Computed values

At the DFT-PBE level, ScGaN2 (C2) (on the lattice of ScInN2) shows a calculated minimum direct band gap of 1.139 eV.

According to HSE06@PBE, Na$_2$In$_2$GeS$_6$ (Cc) (uniaxially strained by +0.8% along [001]) has a calculated minimum direct band gap of 3.362 eV. When unstrained Na2In2GeS6 (Cc) is measured, the band gap is 3.17 eV (powder, 298 K, UV-vis diffuse reflectance).

At the DFT-r2SCAN level, Hf$_2$ZrO$_6$ (P$\bar{3}$m1) shows a calculated minimum direct band gap of 4.195 eV.

At the LDA (VWN) level, NaBiHf$_2$O$_6$ (P4/mmm) shows a calculated minimum direct band gap of 2.434 eV.

At the HSE06@PBE level, Ga$_3$PAsSb (Imm2) (under uniaxial strain of +2.4% in the [001] direction, other dimensions fixed) shows a calculated minimum direct band gap of 0.818 eV.

At the GW (G0W0@PBE) level, cubic perovskite SrTiO$_3$ shows a calculated minimum direct band gap of 3.717 eV. Experimentally, it has a smallest direct gap of 3.75 eV (perovskite, ellipsometry).

According to DFT-r2SCAN, Ga$_2$AlAs$_2$Sb (P3m1) (under uniaxial strain of +1.5% in the [11$\bar{2}$0] direction, other dimensions fixed) has a calculated minimum direct band gap of 0.156 eV.

According to LDA (VWN), HfZr$_2$S$_3$Se$_3$ (P3m1) has a calculated minimum direct band gap of 1.138 eV.

At the PBE+D3(BJ) level, ordered InSe$_{0.75}$S$_{0.25}$ (P3m1) (-2% (0001) biaxial strain) shows a calculated minimum direct band gap of 0.756 eV.

According to DFT-PBE, MgZn$_2$S$_2$Se (P3m1) (at 2 gigapascals) has a calculated minimum direct band gap of 1.810 eV.

At the DFT-r2SCAN level, Ba$_2$LaNbO$_6$ (C2/m) (-0.75% (010) biaxial strain) shows a calculated minimum direct band gap of 3.723 eV.

According to HSE06@PBE, ordered W$_{0.5}$Mo$_{0.5}$S$_{1.5}$Se$_{0.5}$ (Cm) (-1.5% (100) biaxial strain) has a calculated minimum direct band gap of 1.772 eV.

At the DFT-PBEsol level, trigonal K$_2$GeF$_6$ shows a calculated minimum direct band gap of 6.047 eV.

At the HSE06@PBE level, ordered AlP$_{0.5}$As$_{0.5}$ (R3m) shows a calculated minimum direct band gap of 3.007 eV.

At the DFT-PBE level, Ga3As2Sb (P3m1) (+4.5% shear strain between [11-20] and [1-100]) (remark: doubtful: the gap is so narrow that the bands may be crossed or inverted) shows a calculated minimum direct band gap of 0.059 eV.

According to HSE06@PBE, Sr$_3$GeSe (P3m1) has a calculated minimum direct band gap of 1.180 eV.

According to DFT-PBEsol, Zr$_3$Si$_3$N$_8$ (R3) has a calculated minimum direct band gap of 2.417 eV.

According to HSE06@PBE, Ga$_2$Al$_5$BN$_8$ (P3m1) has a calculated minimum direct band gap of 4.295 eV.

According to DFT-r2SCAN, ordered W$_{0.5}$Mo$_{0.5}$SSe (Pm) has a calculated minimum direct band gap of 1.615 eV. In the lab, W0.5Mo0.5SSe (alloy, P63/mmc) shows an optical gap of 1.74 eV (nanostructure, UV-Vis absorbance).

According to HSE06@PBE, CSe$_2$ (Ima2) has a calculated minimum direct band gap of 2.209 eV.

According to HSE06@PBE, ordered In$_{0.25}$Ga$_{0.75}$Te$_{0.5}$Se$_{0.5}$ (P3m1) (-1.6% (0001) biaxial strain) has a calculated minimum direct band gap of 1.228 eV.

According to HSE06@PBE, w-BN (under uniaxial strain of +1.5% in the [0001] direction, other dimensions fixed) has a calculated minimum direct band gap of 9.785 eV. As measured, BN (hexagonal (layered), P63/mmc) has a smallest direct gap of 6.42 eV (film, 300 K, photocurrent excitation spectroscopy).

At the DFT-HSE06 level, Cs$_3$CuO (P6$_3$/mmc) shows a calculated minimum direct band gap of 2.455 eV.

At the DFT-PBE level, MgAlLuO$_4$ (I4mm) shows a calculated minimum direct band gap of 1.946 eV.